First-principles data

rev-vdW-DF2 gives PtSnV2Se8 (#156) (under biaxial strain of +2% in the (0001) plane) a mean density of states in a window of roughly ±0.4 eV centred on EF of 0.550 states/eV per atom, a near-EF spin polarization of 69.65 %, a maximum local spin moment of 1.392 Bohr magnetons, an E_strain of 6.475 meV atom⁻¹ and an average in-plane normal stress (+ tensile, − compressive) of 2.262 GPa.
DFT (LDA) predicts that ReTe2 (#205) (remark: doubtful: it includes the strain energy of another functional's geometry) has a formation enthalpy of 0.27 eV/atom.
PET-OMAD-S (machine-learned potential) gives CsBiRe2O8 (#164) a V/N of 22.2 Å3/atom.
DFT (r2SCAN) predicts that Ga3Al2N5 (R3m) has a V/N of 11.0 Å3/atom.
DFT (LDA) gives ScIn3O6 (#146) (uniaxial strain ε = -1% along [11-20]) (remark: doubtful) a hole eff. mass (directional harmonic avg.) of 1.727 m0.
DFT (PBEsol) predicts that MgZn6O7 (R3m) has a hole eff. mass (directional harmonic avg.) of 0.513 m0.
DFT (PBE) gives a two-dimensional crystal of TaWS4 (in-plane strain: -1.5%, biaxial) a mean density of states in a window of roughly ±0.2 eV centred on EF of 0.439 states/eV per atom, an E_strain of 7.847 meV atom⁻¹ and an average in-plane stress σ2D (+ tensile, − compressive) of -2.603 N/m.
HSE06@PBE gives InGa2AlSe4 (P3m1) (-2% biaxial strain in the (0001) plane) a theoretical band-gap energy of 1.64 eV.
WC gives Cs5RbBr6 (#10) an electron effective mass of 0.30 m0.
PET-OMat-S+D3(BJ) (machine-learned potential) gives alpha-MgCl2 (R-3m) (+1% biaxial strain in the (0001) plane) an E_strain of 1.137 meV atom⁻¹ and an average in-plane normal stress (+ tensile, − compressive) of 0.816 GPa.
GFN1-xTB (tight binding) predicts that 2H-WSSe (P63mc) (+2% biaxial strain in the (0001) plane) (remark: doubtful: it relaxed to a cell whose proportions differ from the given one's by over 8%) has a theoretical smallest direct gap of 1.782 eV. In experiments on WSSe (alloy, P63/mmc), the optical gap is 1.77 eV (1 layer, micro-photoluminescence peak).
DFT (PBE) gives In3AlSb4 (#6) (uniaxial strain ε = -1% along [100]) an a-axis length of 7.899 Å, a unit-cell edge length b of 4.625 Å, a unit-cell edge length c of 15.20 Å, a mass density of 5.135 g/cm3, a mean nearest-neighbour (NN) spacing of 2.790 Å and a min. Al–1NN distance of 2.705 Å.
MACE-MPA-0 (machine-learned potential) gives Hf2SnGeO8 (Cmm2) a formation enthalpy of -2.70 eV/atom.
DFT (PBEsol) predicts that GaB2Al3Sb6 (P31m) has a formation enthalpy of 0.17 eV/atom.
MACE-MPA-0 (machine-learned potential) gives Hf2CrN3 (#12) (ordered, space group C2/m) a formation enthalpy of -1.31 eV/atom.
DFT (PBE) predicts that GeSi5N8 (Pm) (-3% uniaxial strain along [010]) has an axial stress under uniaxial loading (tensile positive) of -14.95 GPa.
GFN1-xTB (tight binding) predicts that Al2PAs (P3m1) (+1% uniaxial strain along [11-20]) has a V/N of 21.6 Å3/atom.
PET-OMat-S (machine-learned potential) gives HfTi2NiSi4 (#6) (-3% equibiaxial strain in (010), other strain components zero) an E_strain of 28.67 meV atom⁻¹ and an average in-plane normal stress (+ tensile, − compressive) of -11.14 GPa.
HSE06@PBE gives Na2Zn2O3 (#96) (under biaxial strain of +1% in the (100) plane) a theoretical smallest direct gap of 2.955 eV.
HSE06@PBE predicts that Hf3ZrO8 (#121) (uniaxial strain ε = +2% along [001]) has a theoretical smallest direct gap of 6.487 eV.
DFT (r2SCAN) gives HfCoGe2Si2 (R3m) a mean density of states in a window of roughly ±0.2 eV centred on EF of 0.252 states/eV per atom.
HSE06@PBE gives Ba2HfPbO6 (#123) a theoretical smallest direct gap of 2.525 eV.
DFT (PBE) predicts that Dy2Ni2Si (Fdd2) has an a-axis length of 9.135 Å, a unit-cell edge length b of 14.67 Å and a unit-cell edge length c of 5.340 Å.
PET-OMat-S+D3(BJ) (machine-learned potential) predicts that Al3As2Sb (#20) has a formation enthalpy of -0.27 eV/atom.